[GGA-PBE] Mg4MnNi (P6_222, No. 180): formation energy = 0.05 eV/atom
[r²SCAN] Hf3Co3GeSi2 (P-62m, No. 189): calculated band gap = 0.00 eV
[GGA-PBE] rutile-type SiO2: energy relative to the P3221 structure = 190.8 meV/atom
[vdW-DF2] HfTaWC (P-6m2, No. 187): density of states within about 0.2 eV of the Fermi level = 0.880 states/eV per atom
[LAK] Sc2InAlN4 (Cmmm, No. 65), +1% strain applied along the [100] axis: volume = 11.3 Å³/atom
[RPBE] InAl2As3 (P3m1): calculated band gap = 0.63 eV
[HSEsol] AlSc2N3 (P-3m1, No. 164): calculated band gap = 1.36 eV
[GGA-PBEsol] In2GaAlN4 (P3m1, No. 156), (0001) plane strained biaxially by -0.8%: electron effective mass = 0.09 m_e
[GGA-PBEsol] TaP (I4_1md, No. 109), shear strain of +2.25% between the [100] and [001] directions (remark: without LO-TO splitting): highest zone-center phonon = 411 cm-1 [lab value: unstrained TaP (I41md): highest zone-centre phonon 411 cm⁻¹ (single crystal, Raman at room temperature)]
[GGA-PBEsol] Ti4Nb4Si5Ge3 (Pm, No. 6), -1.5% strain applied along the [100] axis: volume = 15.3 Å³/atom
[GGA-PBEsol] V (Im-3m): bulk modulus = 197 GPa [lab value: bulk modulus 157 GPa (298 K, ultrasonic pulse superposition)]
[PW91] Co7Si4 (P-6m2, No. 187): volume = 11.4 Å³/atom
[GGA-PBE] GaAl2SbAs2 (I-4m2, No. 119), P = 6 GPa: lattice constant a = 4.061 Å, lattice constant c = 17.22 Å, density = 4.623 g/cm³, mean distance to the nearest neighbour = 2.462 Å, shortest distance from Sb to its first shell of neighbours = 2.579 Å, longest distance from Sb to its first shell of neighbours = 2.579 Å
[GGA-PBEsol] Ag5NiSn2 (Pm), +1% biaxial strain in the (100) plane: volume = 17.3 Å³/atom
[GGA-PBE] NaY2ScS4 (C2/m), +3% uniaxial strain along [010]: energy relative to the unstrained cell = 5.665 meV/atom, uniaxial stress, positive in tension = 2.963 GPa
[rSCAN] IrCo (R-3m, No. 166): density of states within about 0.4 eV of the Fermi level = 1.108 states/eV per atom, largest spin moment on one atom = 1.875 μB
[GGA-PBE] LaY2LuO6 (Cm), +1.5% biaxial strain in the (100) plane: longest distance from O to its first shell of neighbours = 2.556 Å, strain normal to the (100) plane = -1.626 %
[GGA-PBEsol] MoS2, 2D sheet, uniaxial strain of +1% parallel to the shortest primitive vector: hole mass (harmonic mean over directions) = 2.796 m_e
[GGA-PBEsol] Be4TeO7 (F-43m, No. 216), (111) plane strained biaxially by -1.5%: volume = 9.0 Å³/atom [lab value: unstrained Be4TeO7 (F-43m): volume 9.06 Å³/atom (diffraction)]
[GGA-PBEsol] TlAsI4 (Cmmm, No. 65) (remark: doubtful: the gap is so narrow that the bands may be inverted): electron effective mass = 0.23 m_e
[GGA-PBEsol] TaRuCo2 (P4/mmm, No. 123): density of states within about 0.2 eV of the Fermi level = 1.028 states/eV per atom, mean Fermi velocity = 3.263 10⁵ m/s, shear modulus (Hill average) = 140.4 GPa, Young's modulus (Hill average) = 361.5 GPa, elastic constant C11 = 403.9 GPa, elastic constant C12 = 257.2 GPa
[GGA-PBE] SiGe (Imm2): calculated band gap = 0.47 eV [lab value: Si0.5Ge0.5 (alloy, amorphous): optical gap 1.45 eV (film, hydrogenated a-Si,Ge:H, about 50 at.% Ge, glow discharge, Tauc plot)]
[PET-OMat-S (machine-learned potential)] MnFe2Ni9 (P-3m1, No. 164) (remark: without LO-TO splitting): highest zone-center phonon = 292 cm-1
[GGA-PBEsol] In2AlAs3 (P3m1, No. 156), in the unit cell of In2AlP3 (remark: doubtful): mean electronic relative permittivity = 11.84, long-wavelength refractive index (mean over directions) = 3.441
[PET-OMat-S (machine-learned potential)] In2GaP2As (Cm, No. 8) (remark: without LO-TO splitting): highest zone-center phonon = 326 cm-1
[LDA] InBAsP (Pmm2, No. 25): lowest optical phonon at the zone centre (negative if imaginary) = 83.25 cm⁻¹
[MACE-MPA-0 (machine-learned potential)] BaSrSn (Imm2, No. 44): shear modulus (Hill average) = 13.11 GPa, Young's modulus (Hill average) = 32.69 GPa
[SevenNet-0 (machine-learned potential)] NiMn2Se4 (Fd-3m): volume = 18.0 Å³/atom
[PBE+D3(BJ)] ordered GaTe0.5Se0.5 (R3m, No. 160): shear modulus (Hill average) = 17.67 GPa, Young's modulus (Hill average) = 44.18 GPa, elastic constant C11 = 79.62 GPa, elastic constant C12 = 20.09 GPa, elastic constant C13 = 12.79 GPa
[GGA-PBE] Ga7AlP3As5 (Cm, No. 8): electron effective mass = 0.08 m_e
[GGA-PBEsol] PdCo2Pt3Ni2 (P4mm, No. 99): density = 14.94 g/cm³, mean distance to the nearest neighbour = 2.605 Å, lattice constant a = 2.663 Å, lattice constant c = 14.53 Å, mean distance from the Pd site to its 12 nearest neighbours = 2.629 Å
[PBE+D3(BJ)] HfReS2Se2 (P3m1), on the lattice of MoReS2Se2: mean distance to the nearest neighbour = 2.477 Å, mean distance from the Hf site to its 6 nearest neighbours = 2.554 Å